Calculated properties

Experimentally, NaAuF4 (I4/mcm) has a volume of 13.90 Å³/atom (diffraction). According to DFT (r2SCAN), NaAuF₄ (space group P4₂/m) has a mean atomic volume of 17 A^3/atom.
At the r2SCAN+U level, Co₃PdF₁₂ (space group C2/c) shows a magnetization M of 0.0 Bohr magnetons per atom.
At the r2SCAN+rVV10 level, Tl₂HfO₃ (space group Cmcm) shows a magnetization M of 0.0 Bohr magnetons per atom.
At the DFT (r2SCAN) level, LiYZrO4 (space group P2/c) shows a calculated density of 4.35 g cm⁻³, a ΔE vs. competing phases of 32 meV per atom and an energy of cohesion of 6.69 eV/atom.
According to DFT (r2SCAN), TaFe₃ (space group P6₃/mmc) has a maximum local magnetic moment of 2.30 μB, a magnetic polarization J of 1.27 T, an absolute DOS spin polarization at EF of 59 % and an energy change from FM to the most stable non-FM ordering of 29 meV per magnetic atom.
According to DFT (r2SCAN), TlCu₂O₂ (space group Imma) has a computed direct band gap of 1.06 eV.
According to DFT (PBE), RuBe₂ (space group P6̄2m) has a magnetization M of 0.0 Bohr magnetons per atom.
At the r2SCAN+U level, BiMnO(AsO₄) (space group P1̄) shows a degree of spin polarisation of a current flowing in the best direction of 0.0 %, a largest altermagnetic band splitting of 0.00 eV and a mean altermagnetic spin-splitting energy ⟨ΔE⟩ of 0.000 eV.